DFT results

Crystal & Symmetry & Functional & Volume [Å3/atom] & measured \\
\hline
AgGa₃Al & P6₃mc, no. 186 & DFT-PBEsol & 17 & - \\
ordered Cs₂Rb₀.₅Na₀.₅As & Amm2, no. 38 & DFT-PBEsol & 41 & - \\
AgCu4 & P4/nmm & PET-OMAD-S (machine-learned potential) & 12 & - \\
Nb₂IrAl₃ & P6₃/mmc, no. 194 & BEEF-vdW & 16 & - \\
Mg₄Zr₄Cu₃AgIn₄ & P4̄3m, no. 215 & PET-OMAD-S (machine-learned potential) & 19 & - \\
ZrAlMoN₃ & I4mm, no. 107 & DFT-r2SCAN & 10 & - \\
WInO₄ & C2/m, no. 12 & SOGGA & 12 & - \\
IrNi₅Zn₆ & Cmmm, no. 65 & DFT-r2SCAN & 12 & - \\
Ta₂Co₃Sn & P6₃/mmc, no. 194 & PET-OMat-S (machine-learned potential) & 14 & - \\
ordered Bi₂Te₁.₅Se₀.₅S & Cm, no. 8 & PET-MAD-S 1.6+D3(BJ) (machine-learned potential) & 31 & - \\
ordered MgSe₀.₇₅S₀.₂₅ & Pm3̄m, no. 221 & DFT-PBEsol & 20 & - \\
K2TlBr3 & Immm & SevenNet-0 (machine-learned potential) & 38 & - \\
Hf₅ZrN₆ & P6̄, no. 174 & PET-OMat-S (machine-learned potential) & 13 & - \\
Ti₄AuGaC₂ & P6̄m2, no. 187 & MACE-MPA-0 (machine-learned potential) & 14 & - \\
BaSrO2 & Cmmm & MACE-MPA-0 (machine-learned potential) & 26 & - \\
Ca₂IrZn₆ & P3̄m1, no. 164 & LDA+SOC & 17 & - \\
Dy₂Pd₂Cd & P4/mbm, no. 127 & DFT-PBEsol & 21 & - \\
Sc₂RhZn & Fm3̄m, no. 225 & PET-MAD-S 1.6 (machine-learned potential) & 17 & - \\
YAg₈ & I4/mmm, no. 139 & DFT-r2SCAN & 19 & - \\
IrAu8 & I4/mmm & PET-MAD-S 1.6 (machine-learned potential) & 17 & - \\
La2NiAu2 & C2/m & DFT-r2SCAN & 24 & - \\
Mo₃CAs & Cmcm, no. 63 & r²SCAN+D3(BJ)-ATM & 14 & - \\
CuInTe₂ & Pmn2₁, no. 31 & DFT-r2SCAN & 30 & CuInTe2 (I-42d): volume = 29.33 Å³/atom (diffraction) \\
ordered CuCd₀.₅Hg₁.₅GaSe₄ & C2, no. 5 & DFT-PBEsol & 25 & - \\